Computed values

## GaAl₄As₅ (R3m, No. 160)
DFT-PBEsol results
formation energy: -0.41 eV per atom

## LiCu2SbS4 (I-42m)
DFT-HSE06 results
V/N: 20.4 Å³ per atom

## LiZrPdAl (F4̄3m, No. 216)
vdW-DF-cx results
hole conductivity effective mass (directional harmonic mean): 0.867 m_e
Voigt–Reuss–Hill shear modulus: 71.06 GPa
isotropic Young's modulus in the Voigt–Reuss–Hill (VRH) scheme: 178.4 GPa
C11: 179.4 GPa
C12: 92.55 GPa

## BaHfN₂ (P4/nmm, No. 129)
HISS results
calculated min. direct gap: 2.872 eV
expt.: smallest direct gap 2.18 eV (298 K, diffuse reflectance)

## InGaTe₅ (I4̄, No. 82)
PET-OMAD-S (machine-learned potential) results
bulk elastic modulus: 24 GPa

## SrCaRh₄Sn₄ (Cmmm, No. 65), uniaxially strained by +1.5% along [001]
TM results
D(E) averaged from about 0.2 eV below to about 0.2 eV above EF: 0.432 states/eV per atom

## TaNbPt₂Pd₈ (C2/m, No. 12)
DFT-HSE06 results
calculated energy gap: 0.00 eV

## Na₂LiAg₃C₆ (R32, No. 155), uniaxially strained by +1.5% along [112̄0]
PBEsol+D3 results
calculated energy gap: 1.78 eV

## Ga₃AlNSb₃ (Pm, No. 6)
HISS results
calculated energy gap: 0.00 eV

## BaAg2SiSe2Te2 (C2)
TASK results
electron band mass: 0.47 m_e

## CsRbS (P4₂/mmc, No. 131)
DFT-PBEsol results
static k value: 7.0

## W₂OF₈ (C2/m, No. 12)
rVV10 results
D(E) averaged from about 0.4 eV below to about 0.4 eV above EF: 0.490 states/eV per atom

## KRb3Tl2I6 (C2)
DFT (LDA) results
calculated energy gap: 3.11 eV

## B2NP (Pmn21)
GFN1-xTB (tight binding) results
lowest Γ-point phonon frequency excluding acoustic modes (imaginary reported as negative): 208.8 1/cm

## Sn₄SSeTe₂ (R3m, No. 160), under biaxial strain of +3.6% in the (112̄0) plane
optB88-vdW results
remark: doubtful: the cells may differ in a second way, such as a distortion that only some of them made, so their differences needn't come from the stated change
E_strain: 13.15 meV atom⁻¹

## RbAuSeS (Pmc21)
WC results
electron band mass: 0.67 m_e

## CdTi₂C (Cm, No. 8)
PET-OMat-S (machine-learned potential) results
V/N: 15.2 Å³ per atom

## Ca₃Zn₂Ga (P4/mmm, No. 123), under biaxial strain of +1% in the (100) plane
DFT-HSE06 results
V/N: 25.6 Å³ per atom

## AlInGa2O6 (Cm)
rVV10 results
electron band mass: 0.23 m_e

## orthorhombic OsB₂, under biaxial strain of -1% in the (001) plane
DFT-r2SCAN results
V/N: 9.0 Å³ per atom
expt.: unstrained OsB2 (Pmmn): volume 9.18 Å³/atom (diffraction)

## In₃Al₂As₄Sb (Imm2, No. 44)
r2SCAN+D3(BJ) results
V/N: 27.0 Å³ per atom

## Pb₃Sn₃S₄Se₂ (P3m1, No. 156)
DFT-r2SCAN results
V/N: 26.7 Å³ per atom

## LiPr₂O₃H (Immm, No. 71)
DFT-PBEsol results
D(E) averaged from about 0.2 eV below to about 0.2 eV above EF: 2.098 states/eV per atom
spin polarisation near the Fermi level: 99.53 %
max. atomic spin moment ms: 1.830 μB

## MgInAlSe₃S (P1, No. 1)
DFT-r2SCAN results
maximum zone-centre vibrational frequency of the computational cell: 421.8 1/cm
mixing energy relative to MgInAlSe₄ and MgInAlS₄ in the I4̄ structure: 2.520 meV atom⁻¹

## zinc-blende CdSe (F-43m), -1.5% uniaxial strain along [110]
N12 results
lowest Γ-point phonon frequency excluding acoustic modes (imaginary reported as negative): 161.9 1/cm

## CdPb₂S₃ (Immm, No. 71)
DFT-PBEsol results
remark: doubtful
electron band mass: 0.19 m_e

## NaGeP (R3m, No. 160)
SevenNet-l3i5+D3(BJ) (machine-learned potential) results
lowest Γ-point phonon frequency excluding acoustic modes (imaginary reported as negative): 114.8 1/cm

## Ga₂AlP₃ (P3m1, No. 156)
GFN1-xTB (tight binding) results
V/N: 22.1 Å³ per atom

## IrCu (R3̄m, No. 166)
MACE-MPA-0 (machine-learned potential) results
remark: without LO-TO splitting
highest phonon wavenumber at q = 0 (without LO–TO splitting): 217 1/cm

## Sr₂PtPd₃ (R3̄m, No. 166), under biaxial strain of -0.8% in the (101̄0) plane
PET-MAD-S 1.6 (machine-learned potential) results
E_strain: 1.375 meV atom⁻¹
direction-averaged in-plane stress σip (positive for tension): -1.321 GPa

## In3SbP2As2 (Amm2)
DFT-HSE06 results
D(E) averaged from about 0.2 eV below to about 0.2 eV above EF: 0.173 states/eV per atom

## Cs5CuSbAs (R3m)
r2SCAN+D3(BJ)-ATM results
formation energy: -0.48 eV per atom